Calculated properties

1. Pb4SnSeTe4 [I4/mmm]: r²SCAN electron effective mass 0.25 m_e
2. LiSbS2 [Pnma, no. 62]: GW (G₀W₀@PBE) calculated smallest direct gap 2.512 eV, median energy of the optical transitions 5.199 eV
3. SnZrSSe3 [P21/m]: r²SCAN calculated smallest direct gap 1.185 eV
4. Cd3MgS2Se2 [Cmmm, no. 65], -0.5% uniaxial strain along [010]: LDA volume 20.0 Å³/atom
5. YRu3B2 [P6/mmm, no. 191]: HSE12s calculated band gap 0.00 eV [lab value: band gap = 0 eV (a metal, no gap)]
6. Cd4MnSe4Te [I-4, no. 82]: r2SCAN+rVV10 magnetic moment 0.50 μB/atom
7. CuAg3Mo2Te8 [F222]: r2SCAN+rVV10 volume 30.9 Å³/atom
8. Zr4Te3SeH4I4 [R3m]: HSE calculated smallest direct gap 2.397 eV
9. Ga3Al3Sb2PAs3 [Cm, no. 8], +1.5% uniaxial strain along [100]: HSE calculated band gap 1.55 eV
10. MoRu5 [Cmmm], -1% biaxial strain in the (001) plane: r²SCAN density of states within about 0.2 eV of the Fermi level 1.055 states/eV per atom, energy relative to the unstrained cell 4.001 meV/atom, mean in-plane stress, positive in tension -4.405 GPa
11. BaSrAu2S2Cl2 [P4mm, no. 99]: RS-DDH calculated band gap 1.45 eV
12. Hf3Zr2VN6 [P3m1, no. 156], -1% biaxial strain in the (0001) plane: GGA-PBEsol density of states within about 0.4 eV of the Fermi level 0.389 states/eV per atom, energy relative to the unstrained cell 3.802 meV/atom, mean in-plane stress, positive in tension -5.822 GPa
13. Ca3Fe2O5Cl2 [I4/mmm, no. 139]: MACE-MPA-0 (machine-learned potential) volume 14.8 Å³/atom
14. Sn2HfF8 [C2/m, no. 12], +0.75% biaxial strain in the (001) plane: LDA calculated smallest direct gap 3.974 eV
15. Ti2PtSiGe [Cmmm, no. 65]: r2SCAN+SOC calculated band gap 0.00 eV
16. Au7AgCuSn3 [Imm2, no. 44], +1.2% uniaxial strain along [010]: MACE-MPA-0 (machine-learned potential) volume 19.1 Å³/atom
17. Mg2Hg4Se5S [P1, no. 1]: GGA-PBEsol volume 27.3 Å³/atom
18. C8H26Al2N4 [P-1, no. 2], -1% biaxial strain in the (001) plane: HSE06+D3 calculated smallest direct gap 5.135 eV
19. Lu4Pd5In [P4/mmm, no. 123], on the lattice of Sc4Pd5In: r2SCAN-L density of states within about 0.2 eV of the Fermi level 0.539 states/eV per atom
20. Sn2Zn2TeSSe2 [P3m1, no. 156], at 4 GPa: r2SCAN+rVV10 volume 24.9 Å³/atom
21. Fr3HI2 [P-3m1, no. 164]: HSEsol volume 49.9 Å³/atom
22. Hg2Cd3Te5 [R3m, no. 160]: PET-OMAD-S (machine-learned potential) volume 34.4 Å³/atom
23. ReMoPSb3 [Cm]: GGA-PBEsol calculated band gap 0.00 eV
24. AgSnGaF6 [P3, no. 143], -0.75% biaxial strain in the (0001) plane: r2SCAN+rVV10 volume 12.9 Å³/atom
25. Mo2Ag2NiAl3 [P4mm, no. 99]: EAM (force field) bulk modulus 96 GPa
26. Au2MgSiSeTe3 [P1, no. 1]: GGA-PBEsol volume 27.9 Å³/atom
27. BaSrScFeO6 [F-43m]: GGA-PBEsol (remark: not the ground state) formation energy -2.60 eV/atom
28. A7 P, -1% uniaxial strain along [1-100]: r2SCAN+D3(BJ) lattice constant a 3.417 Å, lattice constant c 9.060 Å, density 3.346 g/cm³, mean distance to the nearest neighbour 2.271 Å, shortest distance from P to its first shell of neighbours 2.271 Å, longest distance from P to its first shell of neighbours 2.290 Å [lab value: unstrained P (phase not stated): density = 1.82 g/cm³ (300 K)]
29. Sc2CoGaGe [C2/m]: PBEsol+DMFT largest lasting moment of a d shell in the paramagnet 0.159 μB, largest instantaneous moment of a d shell 1.427 μB, mass enhancement of the quasiparticles 1.162
30. K2NiF4-type Sr2TiO4: GGA-PBEsol volume 13.4 Å³/atom [lab value: volume = 13.58 Å³/atom (diffraction)]
31. ZnHgSSe [P3m1, no. 156]: GGA-PBEsol (remark: without LO-TO splitting) highest zone-center phonon 293 cm-1
32. U2AsN2 [P-3m1, no. 164]: HSE density of states within about 0.2 eV of the Fermi level 0.322 states/eV per atom, spin polarisation near the Fermi level 100 %, largest spin moment on one atom 1.310 μB [lab value: ordered moment = 1.3 μB (for U, 4.2 K)]